Calculations on AuCuSn<sub>2</sub> in P3m1, no. 156 with PW91 (remark: doubtful: it includes the strain energy of another functional's geometry) yield an E<sub>form</sub> of -0.12 eV/atom. With MACE-MPA-0 (machine-learned potential), we obtain for ZnGa2GeO6 in I4/m an E<sub>form</sub> of -1.33 eV/atom. With r²SCAN, we obtain for TaNbN2 in P-6m2 an E<sub>form</sub> of -1.37 eV/atom. With GGA-PBE, we obtain for PbVO2Se in P4/mmm an E<sub>form</sub> of -1.18 eV/atom. Calculations on NbWS<sub>2</sub>Se<sub>2</sub> in P3m1, no. 156 with PBE+D3(BJ) yield an E<sub>form</sub> of -0.86 eV/atom. With PBE+D3(BJ), we obtain for InVP2Br2 in P-6m2 an E<sub>form</sub> of -0.40 eV/atom. Calculations on ThPt<sub>2</sub>Si<sub>2</sub> in I4/mmm, no. 139 with GGA-PBEsol yield an E<sub>form</sub> of -1.07 eV/atom. Calculations on NaAgH<sub>2</sub>O<sub>2</sub> in Pma2, no. 28 with GGA-PBEsol yield an E<sub>form</sub> of -0.94 eV/atom. Calculations on Y<sub>4</sub>As<sub>2</sub>Te<sub>3</sub> in P-43m, no. 215 with revPBE (remark: doubtful: it includes the strain energy of another functional's geometry) yield an E<sub>form</sub> of -0.89 eV/atom. With LDA, we obtain for TaVC<sub>2</sub> in P4/mmm, no. 123 (remark: doubtful: it includes the strain energy of another functional's geometry) an E<sub>form</sub> of -0.53 eV/atom. Calculations on LuInO<sub>3</sub> in R-3c, no. 167 with SevenNet-0 (machine-learned potential) yield an E<sub>form</sub> of -2.53 eV/atom. With PW91, we obtain for BiGeSbTe4 in I-4m2 (remark: doubtful: it includes the strain energy of another functional's geometry) an E<sub>form</sub> of -0.03 eV/atom. Calculations on Y<sub>6</sub>AlN<sub>7</sub> in C2/m, no. 12 with r2SCAN+rVV10 yield an E<sub>form</sub> of -1.82 eV/atom. With LDA, we obtain for Mo<sub>7</sub>CrN<sub>8</sub> in Pmm2, no. 25 (remark: doubtful: it includes the strain energy of another functional's geometry) an E<sub>form</sub> of -0.85 eV/atom. Calculations on YInZr2N4 in Cmmm with GGA-PBEsol yield an E<sub>form</sub> of -1.32 eV/atom. With SevenNet-0 (machine-learned potential), we obtain for Co<sub>3</sub>Cu<sub>5</sub> in P2/m, no. 10 an E<sub>form</sub> of 0.15 eV/atom. With PBE+U, we obtain for ZnV<sub>2</sub>O<sub>4</sub> in I4<sub>1</sub>/a, no. 88 an E<sub>form</sub> of -2.36 eV/atom. With PET-OMAD-S (machine-learned potential), we obtain for Li2AuCl3 in P-3m1 an E<sub>form</sub> of -1.12 eV/atom. With SevenNet-0+D3(BJ) (machine-learned potential), we obtain for Pb<sub>2</sub>HfSnO<sub>6</sub> in C2/m, no. 12 an E<sub>form</sub> of -2.12 eV/atom. With GGA-PBE, we obtain for SrPbTi<sub>2</sub>O<sub>6</sub> in Amm2, no. 38 (remark: doubtful: it includes the strain energy of another functional's geometry) an E<sub>form</sub> of -2.73 eV/atom. Calculations on SMoO<sub>6</sub> in P4/n, no. 85 with GGA-PBEsol yield an E<sub>form</sub> of -1.36 eV/atom. Experiment gives ZnWO4 (sanmartinite, P2/c) a formation enthalpy of -294.6 kcal/mol, or -2.129 eV/atom (298 K). Calculations on zinc tungsten oxide in I4<sub>1</sub>/a, no. 88 with rVV10 yield an E<sub>form</sub> of -2.01 eV/atom. Calculations on Ag<sub>4</sub>CuAl<sub>5</sub> in P-6m2, no. 187 with MACE-MPA-0 (machine-learned potential) yield an E<sub>form</sub> of -0.06 eV/atom. With GGA-PBE, we obtain for ScBSe<sub>3</sub> in I-4m2, no. 119 an E<sub>form</sub> of -0.66 eV/atom. Calculations on NaGe<sub>3</sub> in Pm-3m, no. 221 with PET-OMAD-S (machine-learned potential) yield an E<sub>form</sub> of 0.09 eV/atom. Calculations on ZrSi<sub>2</sub>O<sub>6</sub> in C222, no. 21 with GGA-PBEsol yield an E<sub>form</sub> of -2.95 eV/atom. Calculations on Ag3BiO3 in R3c with MACE-MPA-0 (machine-learned potential) yield an E<sub>form</sub> of -0.53 eV/atom. With GGA-PBEsol, we obtain for TaSi<sub>4</sub>C<sub>5</sub> in P3m1, no. 156 an E<sub>form</sub> of -0.10 eV/atom. Calculations on ZrSnO<sub>4</sub> in Pc, no. 7 with SCAN (remark: doubtful: it includes the strain energy of another functional's geometry) yield an E<sub>form</sub> of -2.82 eV/atom. In the lab, RuGa (Pm-3m) shows a formation enthalpy of -70.8 kJ/mol (powder, high-temperature direct synthesis calorimetry). With MACE-MPA-0 (machine-learned potential), we obtain for B2 RuGa in Pm-3m an E<sub>form</sub> of -0.30 eV/atom. Calculations on BiSb<sub>3</sub>Se<sub>2</sub>Te<sub>4</sub> in R3m, no. 160 with rev-vdW-DF2 yield an E<sub>form</sub> of -0.20 eV/atom. With GGA-PBE, we obtain for wurtzite SiGe in P63mc an E<sub>form</sub> of 0.05 eV/atom.